Simulation summary

When Be2PN3 (Cmc21) (-0.75% uniaxial strain along [001]) is calculated with PBEsol, the static dielectric constant is 8.9.
In the lab, HfS2 (P-3m1) shows a band gap of 2.01 eV (CdI2-type layered hexagonal, single crystal, 300 K, optical absorption). We ran DD-RSH-CAM on 1T-HfS2 and found that its theoretical band gap Eg is 1.85 eV.
We ran PBEsol on Ra2LaFeO6 (Fm-3m) (remark: not the ground state; doubtful) and found that its mh* (harmonic average over directions) is 2.441 m_e.
We ran PET-OMat-S (machine-learned potential) on K2BeGeCl6 (R3) and found that its bulk modulus is 8 GPa.